Calculated properties

monoclinic IrRu3Si4 (No. 6) by DFT-PBE => atomic volume 13.7 A^3/atom
NbMoRu6 (P4/mmm), +3% biaxial strain in the (001) plane by DFT (r2SCAN) => atomic volume 14.7 A^3/atom
PtFeCo (I4mm) by MACE-MPA-0 (machine-learned potential) (remark: doubtful: it relaxed to a cell whose proportions differ from the given one's by over 8%) => atomic volume 13.1 A^3/atom
wurtzite InN (P63mc) by DFT-PBEsol => atomic volume 15.5 A^3/atom [experimental value: volume = 15.39 Å³/atom (diffraction)]
trigonal BiCuO2 (No. 156), external pressure of 16 GPa by MACE-MPA-0 (machine-learned potential) => atomic volume 13.7 A^3/atom
tetragonal Co2P2TiZr (No. 115) by BLYP => atomic volume 15.2 A^3/atom
orthorhombic CN3Ti4 (No. 65), under biaxial strain of +1% in the (100) plane by DFT-PBE => atomic volume 9.9 A^3/atom
tetragonal HfO6Pb2Ti (No. 123) by DFT-PBEsol => atomic volume 13.0 A^3/atom
Pb4SnSe5 (I4/mmm), +1% biaxial strain in the (001) plane by GFN1-xTB (tight binding) => atomic volume 25.7 A^3/atom
trigonal N6NbTi5 (No. 164), uniaxial strain ε = +1.5% along [1-100] by DFT (r2SCAN) => atomic volume 9.8 A^3/atom
LiZn (Pm-3m) by DFT (LDA) => atomic volume 13.2 A^3/atom [experimental value: LiZn (Fd-3m): volume = 15.14 Å³/atom (diffraction)]
Hg2SSe (P3m1), +2.4% biaxial strain in the (0001) plane by DFT-PBE => atomic volume 29.8 A^3/atom
MgZnO2 (R-3m) by PBE+D3(BJ) => atomic volume 9.7 A^3/atom
cubic AgAlLi2 (No. 225) by PET-MAD-S 1.6 (machine-learned potential) => atomic volume 15.3 A^3/atom [experimental value: AgAlLi2 (F-43m): volume = 16.00 Å³/atom (diffraction)]
orthorhombic NbReS8W2 (No. 25) by rev-vdW-DF2 => atomic volume 18.1 A^3/atom
rhombohedral NiPdSi4 (No. 166) by PET-OMat-S (machine-learned potential) (remark: doubtful: it relaxed to a cell whose proportions differ from the given one's by over 8%) => atomic volume 14.8 A^3/atom
rhombohedral BiO3Sc (No. 155) by SevenNet-l3i5 (machine-learned potential) => atomic volume 14.3 A^3/atom [experimental value: BiO3Sc (C2): volume = 13.73 Å³/atom (diffraction)]
trigonal CdS2TeZn2 (No. 156), under biaxial strain of -0.5% in the (11-20) plane by PET-OMat-S (machine-learned potential) => atomic volume 24.9 A^3/atom
oP10-B4Fe, external pressure of 7.5 GPa by DFT-PBEsol => atomic volume 6.9 A^3/atom [experimental value: B4Fe (Pnnm) at ambient pressure: volume = 7.28 Å³/atom (diffraction)]
rhombohedral In2N5Sc2Y (No. 160), under biaxial strain of +2.4% in the (0001) plane by DFT (LDA) => atomic volume 12.5 A^3/atom
tetragonal O9Pb3Ti2Zr (No. 123) by SevenNet-l3i5 (machine-learned potential) => atomic volume 13.4 A^3/atom
Zn5S3Te2 (R3m) by PET-MAD-S 1.6 (machine-learned potential) => atomic volume 23.0 A^3/atom
Co2AgPd (P2/m), +0.5% uniaxial strain along [001] by DFT-PBEsol => atomic volume 13.2 A^3/atom
monoclinic O2SSeSr2 (No. 9), under biaxial strain of +1% in the (001) plane by PBE+D4 => atomic volume 22.0 A^3/atom
Hg2Zn5S6Se (R3m), -2.25% biaxial strain in the (0001) plane by WC => atomic volume 21.0 A^3/atom
spinel Cr2Se4Zn by PET-OMat-S (machine-learned potential) => atomic volume 21.2 A^3/atom
orthorhombic AlInN4Sc2 (No. 47), under biaxial strain of -0.75% in the (001) plane by DFT-PBEsol => atomic volume 10.8 A^3/atom
MoSi2-type CuHf2, under biaxial strain of +1.6% in the (001) plane by DFT-PBEsol => atomic volume 18.2 A^3/atom [experimental value: unstrained CuHf2 (I4/mmm): volume = 18.64 Å³/atom (diffraction)]
monoclinic In3Li5O4 (No. 12), external pressure of 5 GPa by DFT-PBE => atomic volume 12.1 A^3/atom
rhombohedral I2LaP2Ta (No. 166) by RPBE => atomic volume 27.1 A^3/atom
WCu (P4/mmm), -2% biaxial strain in the (001) plane by DFT-PBEsol => atomic volume 13.4 A^3/atom
cubic HgLiP (No. 216) by DFT-PBE => atomic volume 19.5 A^3/atom